- Bi2InS4Cl in C2/m, monoclinic: PET-OMAD-S (machine-learned potential) Hill shear modulus 27.51 GPa, Hill-averaged Young's modulus 70.00 GPa, Poisson's ratio (Voigt–Reuss–Hill average) 0.272, longitudinal wave velocity of the polycrystalline aggregate 3.711 km s⁻¹, aggregate shear-wave velocity V_S 2.076 km s⁻¹, Debye temperature from elastic constants 243.2 K
- Pt2RuAl4 in R3m, rhombohedral: DFT (LDA) (remark: doubtful: it includes the strain energy of another functional's geometry) E_form -0.39 eV per atom
- V2MoSe6 in P-1, triclinic: rVV10 volume 21.1 A^3/atom
- tetragonal SrHfO3 in I4/mcm, at 3 GPa: DFT-HSE06 theoretical bandgap energy 5.72 eV; vs measured: SrHfO3 (cubic perovskite, Pm-3m) at ambient pressure: band gap 6.1 eV
- Sr2CoB2O6 in C2/m, -1.5% biaxial strain in the (001) plane: DFT-HSE06 theoretical bandgap energy 4.56 eV; vs measured: unstrained Sr2CoB2O6 (C2/m): band gap 3.5 eV (powder, UV-vis diffuse reflectance)
- HfMn2Ni9 in P4/mmm, tetragonal, uniaxial strain ∥ [100]: -1.5%: DFT-r2SCAN electronic DOS in a window of about ±0.4 eV centered on the Fermi energy 0.591 states/eV per atom, spin polarization ratio near the Fermi energy -25.49 %, highest spin moment of any atom 3.693 μ_B, strain energy per atom 1.276 meV/atom, tension-positive uniaxial stress -2.364 GPa
- YOBr (yttrium oxybromide) in R-3m, rhombohedral, fixed YOCl cell: DD-r²SCANH theoretical direct band gap 6.400 eV
- Pd4AuAgSn4 in Pm, monoclinic: DFT-HSE06 theoretical bandgap energy 0.00 eV
- half-Heusler YNiBi, (001) biaxial strain, ε = -1%: DFT-r2SCAN lowest zone-centre optic mode frequency (negative when imaginary) 147.7 1/cm
- Ta5Rh in Cmmm, orthorhombic, uniaxial strain ∥ [100]: +3%: r²SCAN+D3(BJ)-ATM strain energy per atom 7.329 meV/atom, tension-positive uniaxial stress 4.895 GPa
- Ru2NiAl2 in I4mm, tetragonal: WC electronic DOS in a window of about ±0.2 eV centered on the Fermi energy 1.103 states/eV per atom
- C4H10Br2CuN10 in P-1, at 4 GPa: rVV10 (remark: doubtful) m_e* 4.32 m_e
- SnO2 in Fd-3m: DFT-r2SCAN theoretical direct band gap 2.583 eV; vs measured: SnO2 (tetragonal, P42/mnm): band gap 3.6 eV
- MgInF5 in C2/c, monoclinic: DFT-PBEsol E_form -2.94 eV per atom
- CaCuFeGe2 in I-4m2, tetragonal: DFT-PBEsol (remark: not the ground state) volume 16.7 A^3/atom
- AuAlSiSe4 in I-4, tetragonal: DFT-r2SCAN harmonic mean of the directional hole effective masses 0.996 m_e
- AgHgSI in Pmma, orthorhombic, (001) biaxial strain, ε = +0.8%: GW (G₀W₀@r²SCAN) theoretical bandgap energy 2.37 eV
- CoPd2NiSi4 in Pm, -3% biaxial strain in the (001) plane, other dimensions held: DFT-r2SCAN average nearest-neighbour interatomic distance 2.292 Å, minimum distance from Ni to its nearest neighbors 2.269 Å, maximum first-shell bond length around nickel 2.737 Å
- Li3TaNb2Co3Al3 in P1, triclinic: DFT (LDA) (remark: doubtful: it includes the strain energy of another functional's geometry) E_form -0.22 eV per atom
- K2MnBr4 in I4/mmm: TASK (remark: not the ground state) net spin moment 0.71 μB/atom
- ScInTeS5 in P1, triclinic: MACE-MPA-0 (machine-learned potential) incompressibility 11 GPa
- Cd2HgTe3 in P3m1, trigonal: DFT-PBEsol Hill shear modulus 13.58 GPa, Hill-averaged Young's modulus 36.74 GPa, single-crystal elastic constant C11 63.59 GPa, single-crystal elastic constant C12 32.77 GPa, single-crystal elastic constant C13 28.46 GPa, single-crystal elastic constant C33 67.05 GPa
- KPb2F5 in I4/mmm: rev-vdW-DF2 E_form -2.52 eV per atom
- MnPd8 in I4/mmm, no spin: DFT-PBEsol electronic DOS in a window of about ±0.4 eV centered on the Fermi energy 1.774 states/eV per atom, total energy relative to the ferromagnetically initialized calculation 1429 meV per Mn atom
- HfZrTi2Nb4Ge4 in Amm2, orthorhombic, uniaxial strain ∥ [100]: -1%: DFT-PBEsol volume 17.2 A^3/atom
- Sc3InGaN5 in Imm2, orthorhombic, (001) biaxial strain, ε = -1.5%: DFT-PBEsol theoretical direct band gap 0.897 eV
- SrCu in P63/mmc: SevenNet-l3i5 (machine-learned potential) single-crystal elastic constant C44 8.49 GPa, Poisson's ratio (Voigt–Reuss–Hill average) 0.322, longitudinal wave velocity of the polycrystalline aggregate 3.229 km s⁻¹, aggregate shear-wave velocity V_S 1.656 km s⁻¹, Debye temperature from elastic constants 175.1 K
- ScBN2 in C2/m, monoclinic: rev-vdW-DF2 volume 9.2 A^3/atom
- CoRhPtNi in Pmmm, orthorhombic: DFT-r2SCAN E_form -0.10 eV per atom
- wurtzite mercury selenide: vdW-DF3-opt1 volume 29.4 A^3/atom; vs measured: HgSe (F-43m): volume 28.15 Å³/atom (diffraction)
- CdZn5Se4Te2 in P31m, -0.8% biaxial strain in the (0001) plane: DFT-HSE06 ε_⊥ (normal to the (0001) plane) 0.497 %
- Cd5S4Se in R3m, -1% biaxial strain in the (0001) plane: Stillinger-Weber (force field) volume 25.0 A^3/atom